formula; symmetry; system; functional; remark; formation energy [eV atom⁻¹]; experimental value
Co₂Fe₅; C2/m; -; PBEsol; -; 0.00; -
3R-NbS₂; -; free-standing 2D crystal, 1 layer; PET-OMat-S (machine-learned potential); doubtful: it includes the strain energy of another functional's geometry; -1.02; -
O₆ThTi₂; C2/m; -; MACE-MPA-0 (machine-learned potential); -; -3.50; formation enthalpy = -3097 kJ/mol (298 K, oxide melt drop solution calorimetry)
Ga5AlN6; Cm; -; PBEsol+D3; doubtful: it includes the strain energy of another functional's geometry; -0.73; -
Re₄TiZr; P6₃mc; -; PBEsol; -; -0.26; -
GeRu; Pm3̄m; -; PBEsol; -; -0.30; -
Ba4Zr3SnP4Cl4; -; sheet; PBE; doubtful: it includes the strain energy of another functional's geometry; -1.07; -
In2AlPAs2; Pm; -; rSCAN; doubtful: it includes the strain energy of another functional's geometry; -0.46; -
Fe₂NiPt; P4/mmm; -; PBEsol; -; -0.16; -
GeSiO4; Pmmm; -; PBEsol; -; -2.27; -
Cu4Mn2SnPtS8; Amm2; -; MACE-MPA-0 (machine-learned potential); -; -0.36; -
Al₃Au₂Co₂In₃; Pm; -; LAK; doubtful: it includes the strain energy of another functional's geometry; -0.06; -
TiSnSe4; -; sheet; PET-MAD-S 1.6 (machine-learned potential); -; -0.80; -
Ba2ZrSi2O8; P4bm; -; SevenNet-0 (machine-learned potential); -; -3.09; -
vacancy-ordered double perovskite Cs2PbCl6; Fm-3m; -; PBEsol; doubtful: it includes the strain energy of another functional's geometry; -1.42; -
Ca₃In₂Pd₄Sr; P1; -; LDA; -; -0.75; -